rVV10 predicts that Y2ZnPt3 (R-3m) (on the lattice of Y2ZnNi3) has a DOS within ~0.2 eV of E$_F$ of 0.494 states/eV per atom.
r²SCAN gives AgAlSe2 (P-4m2) a cell volume per atom of 25 Å³ per atom. When AgAlSe2 (I-42d) is measured, the volume is 23.83 Å³/atom (diffraction).
PBEsol predicts that Ga3Al2N2P3 (R3m) (remark: doubtful: differences from other cells or methods may come from unequal k-meshes, smearings or other settings; without LO-TO splitting) has an ω$_{max}$(Γ) of 677 cm^-1.
PBEsol predicts that AlB$_2$PAs$_2$ (Imm2) has an aggregate compressional wave velocity V$_P$ of 7.467 km/s, an isotropic aggregate V$_S$ of 4.505 km/s and a θ$_D$ from elastic constants of 592.5 K.